We ran HSE on SnSiGe2 (space group P3m1, #156) (P3m1 ordering, 17% unlike pairs) (remark: doubtful: the step to a band edge, which was taken from another method's bands, may not hold here) and found that its theoretical bandgap is 0.00 eV. We ran PBEsol+D3(BJ) on In4PAs3 (space group P-43m, #215) (+1.6% [111] uniaxial strain, lateral dimensions fixed) and found that its theoretical bandgap is 0.00 eV. When VNbHf2N4 (space group C2/m, #12) is calculated with GGA-PBEsol, the theoretical bandgap is 0.00 eV. When SnGeSiS6 (space group Cc) (at 2 GPa) is calculated with GGA-PBE, the theoretical bandgap is 1.69 eV. We ran GW (G₀W₀@PBE) on CdKCO3F (space group P-6m2, #187) and found that its theoretical bandgap is 3.86 eV. In experiments on it, the optical gap is 5.11 eV (powder, diffuse reflectance). We ran HSE06@PBE on CaGa2PbO6 (space group R-3) (at 3 GPa) and found that its theoretical bandgap is 3.77 eV. We ran LDA on a 2D slab of SnTiSe4 and found that its theoretical bandgap is 0.00 eV. We ran LDA on CdGeO2 (space group P4mm) (at 1 GPa) and found that its theoretical bandgap is 0.49 eV. When Al2YLaO6 (space group P4/mmm, #123) (under +0.75% shear between [110] and [001]) is calculated with r²SCAN, the theoretical bandgap is 3.67 eV. We ran HSE06@PBE on zinc-blende GaN (space group F-43m) and found that its theoretical bandgap is 2.74 eV. In experiments on it, the band gap is 3.23 eV (zincblende, 298 K). When K2Li8TaNbO10 (space group P1) (+1.6% biaxial strain in the (010) plane, other dimensions held) is calculated with optB86b-vdW, the theoretical bandgap is 4.17 eV. When a 2D slab of GeBiSbTe4 (biaxial strain ε∥ = +2%) is calculated with HSE, the theoretical bandgap is 0.42 eV.